According to PBEsol, BaTeO₃ in #11 (remark: without LO-TO splitting) has a top zone-centre optical mode of 727 cm⁻¹. As measured, it has a highest zone-centre phonon of 750 cm⁻¹ (infrared absorption).
According to MACE-MPA-0 (machine-learned potential), CaMgPH in #166 (biaxially strained by +2% in the (112̄0) plane, cell otherwise fixed) (remark: without LO-TO splitting) has a top zone-centre optical mode of 1068 cm⁻¹.
According to r²SCAN, Y₂C in #164 has a lattice parameter along the a axis of 3.598 Å, a unit-cell parameter c of 6.245 Å, a ρ_calc of 4.503 g cm⁻³ and an average nearest-neighbor distance of 2.477 Å.
At the HSE06 level, CuAgB₂S₄ in #82 ((100) biaxial strain, ε = +2.4%) shows a unit-cell parameter c of 9.008 Å, a ρ_calc of 4.288 g cm⁻³, an average nearest-neighbor distance of 2.072 Å, a shortest S nearest-neighbour distance of 1.946 Å, a maximum first-shell S–neighbour separation r_max of 1.982 Å and a strain perpendicular to the (100) plane of -2.375 %.
According to EAM (force field), PdNi₅ in #187 has an isotropic shear modulus μ (Hill approximation) of 61.17 GPa, a Young's modulus (Voigt–Reuss–Hill average) of 161.5 GPa, a C11 of 267.2 GPa, a C12 of 133.7 GPa, a C13 of 81.97 GPa and a C33 of 232.2 GPa.
At the PBEsol level, SnS₂ in #227 (shear strain of +1.8% between the [001] and [110] directions) (remark: without LO-TO splitting) shows a top zone-centre optical mode of 318 cm⁻¹. Experiment gives unstrained SnS2 (P-3m1) a highest zone-centre phonon of 339 cm⁻¹ (single crystal, room-temperature far-infrared reflectivity).
According to MACE-MPA-0 (machine-learned potential), SrCaZrPbO₆ in #146 (+1.6% uniaxial deformation along [11̄00]) has a volume of 14.7 Å^3/atom.
According to HSE06, zinc-blende BP (-2.4% strain along the [001] axis, no transverse cell relaxation) has an average nearest-neighbor distance of 1.943 Å, a shortest P nearest-neighbour distance of 1.943 Å and a maximum first-shell P–neighbour separation r_max of 1.943 Å.
According to r²SCAN+SOC, TiZn₂Ge in #123 (using the HfZn₂Ge cell parameters) has a DOS near E_F (about ±0.2 eV) of 0.357 states/eV per atom and a mean Fermi velocity ⟨v_F⟩ of 5.859 10⁵ m/s.
At the rVV10 level, Zr₃S₃Se₂Te in #8 ((001) biaxial strain, ε = +0.75%) (remark: doubtful: the gap is so narrow that the bands may be crossed or inverted) shows a theoretical E_g (direct) of 0.271 eV.
According to CHGNet 0.3.0 (machine-learned potential), Si₇C in #115 ((001) biaxial strain, ε = -0.5%) (remark: doubtful: it relaxed to a cell whose proportions differ from the given one's by over 8%) has a volume of 16.7 Å^3/atom.
According to r²SCAN+rVV10, Cu₂MoBr₆ in #148 has a volume of 24.7 Å^3/atom.
According to vdW-DF2, Rh₃CuGa₂ in #164 (remark: doubtful: it includes the strain energy of another functional's geometry) has a formation energy of -0.22 eV per atom.
At the r²SCAN+D3(BJ) level, Na2ZnCl4 in Cmmm shows a static dielectric constant of 6.7.
According to vdW-DF-C09, Y₄Zr₄Pb₃Sb in #107 (remark: doubtful: it includes the strain energy of another functional's geometry) has a formation energy of -0.57 eV per atom.
At the HSEsol+SOC level, BaHfP₂ in #12 shows a theoretical bandgap of 0.00 eV.
According to HSE06, rhombohedral BaTiO₃ ((112̄0) biaxial strain, ε = -0.8%) has a theoretical bandgap of 3.85 eV. Measurements on unstrained BaTiO3 (tetragonal, P4mm) find a band gap of 3.3 eV.
At the PET-OMAD-S (machine-learned potential) level, BaAuZnIn in #160 shows a C44 of 12.52 GPa, a VRH Poisson's ratio of 0.349, a longitudinal sound speed in the polycrystalline material of 2.865 km/s, a polycrystalline transverse sound velocity of 1.380 km/s and a θ_D from elastic constants of 154.0 K.
According to PBEsol, InAl₄PAs₄ in #160 (-0.75% uniaxial deformation along [0001]) (remark: doubtful) has an average electronic part of the relative permittivity of 9.979 and a polarization-averaged long-wavelength refractive index of 3.159.
According to HSE06, Cu₃Hg₂In₃Te₈ in #81 has a theoretical E_g (direct) of 0.732 eV and a hole effective mass (harmonic mean over directions) of 0.145 m0.
According to SevenNet-0 (machine-learned potential), Ag₂LiGaF₆ in #225 has a longitudinal sound speed in the polycrystalline material of 4.076 km/s, a polycrystalline transverse sound velocity of 2.040 km/s and a θ_D from elastic constants of 293.1 K.
At the r²SCAN level, Mg₂HgZn₃Se₆ in #156 (using the Mg₂HgZn₃S₆ cell parameters) shows a theoretical bandgap of 1.32 eV.
At the r²SCAN level, BaSrCuGe in #160 shows a basal-plane ρ_e-ph at 300 K of 43.03 micro-ohm cm, a c-axis electron-phonon resistivity at 300 K of 213.1 micro-ohm cm, an e-ph coupling constant of 0.335 and a mean free path of electrons at 300 K of 5.981 nm.
According to HISS, Zr₃Mg in #47 (using the Zr₃Zn cell parameters) (remark: doubtful) has a mean Fermi velocity ⟨v_F⟩ of 3.404 10⁵ m/s.
At the r²SCAN level, YTaAs in #139 ((001) biaxial strain, ε = +0.75%) shows a wavenumber of the lowest-lying optical phonon at the Brillouin zone centre (negative if imaginary) of 117.8 cm⁻¹.
At the PBEsol level, InGa₂P₂As in #119 (under an applied pressure of 1 GPa) shows a volume of 22.3 Å^3/atom.
According to r²SCAN, Ru₅Ag₃ in #38 (using the Ru₅Rh₃ cell parameters) has an e-ph coupling constant of 0.567 and a mean free path of electrons at 300 K of 2.463 nm.
According to evGW0@r²SCAN, AgBO2 in Cc has a theoretical bandgap of 3.52 eV.
According to r²SCAN, Sc₂Ru₃Pt in #166 has a wavenumber of the lowest-lying optical phonon at the Brillouin zone centre (negative if imaginary) of 76.90 cm⁻¹.
According to PET-MAD-S 1.6 (machine-learned potential), Nb₂TaC₃ in #71 (remark: without LO-TO splitting) has a top zone-centre optical mode of 585 cm⁻¹.
At the HSE06 level, Ga₅Al₂P₃Sb₄ in #160 (biaxially strained by +3% in the (0001) plane, cell otherwise fixed) shows a theoretical bandgap of 0.00 eV.
According to r²SCAN, CsKLiInCl₆ in #156 has a conduction-band effective mass of 0.70 m0.